Computed values

crystal, symmetry, case, theory, result, measured
cubic magnesium stannide, -, -, revPBE+D3, lattice constant a 6.672 Å, "a = 6.765 Å (antifluorite, 298 K)"
Cu2MnAl Heusler alloy, -, -, revPBE, formation energy -0.14 eV per atom, -
Zn3In2S6, P3m1, based on the r²SCAN-rVV10 crystal structure, an optimally tuned hybrid with spin-orbit coupling, calculated least direct gap 1.08 eV, band gap = 2.8 eV (optical absorption)
Cs3Sb2Br9 (cesium antimony bromide), P-3m1, -, r2SCAN-L, formation energy -1.30 eV per atom, -
K3Ta2AsSe11, Cc, based on the r²SCAN-rVV10 crystal structure, "G0W0 from r2SCAN, plus r2SCAN's shift by spin-orbit coupling", calculated least direct gap 2.33 eV, -
Gd5Si3, P63/mcm, -, PBE+D3, formation energy -0.71 eV per atom, -
delafossite CoPdO2, R-3m, -, HSE06+D3, lattice constant a 2.801 Å; lattice constant c 17.539 Å, "a = 2.83, c = 17.743 Å (delafossite)"
MgCu2-type lanthanum dialuminide, -, -, r2SCAN0, formation energy -0.61 eV per atom, formation enthalpy = -36 kcal/mol (298 K)
Ti3AlC2, P63/mmc, -, r2SCAN+D4, isotropic shear modulus 141 GPa; isotropic Young's modulus 331 GPa; isotropic Poisson's ratio 0.177; elastic constant C11 386 GPa; elastic constant C12 81.0 GPa; elastic constant C13 72.4 GPa, "shear modulus = 124 GPa (295 K, pulse-echo ultrasound), Young's modulus = 297 GPa, Poisson's ratio = 0.2 (295 K, pulse-echo ultrasound)"
defect stannite HgIn2Te4, -, -, r²SCAN, formation energy -0.41 eV per atom, -
Tl2CeP2S7, P21/c, -, r²SCAN, formation energy -0.91 eV per atom, -
tetragonal platinum monosulfide, -, -, RPBE, formation energy -0.38 eV per atom, formation enthalpy = -81.6 kJ/mol (cooperite)
NaCeP2Se6, P21/c, -, BLYP, formation energy -0.76 eV per atom, -
ScOs2, P63/mmc, -, HSE06, formation energy -0.39 eV per atom, -
C15 CaAl2, Fd-3m, -, r²SCAN, volume 21.1 Å³ per atom, volume = 21.49 Å³/atom (diffraction)
scheelite-type PWO, -, -, optB86b-vdW, formation energy -2.05 eV per atom, formation enthalpy = -268.1 kcal/mol (stolzite)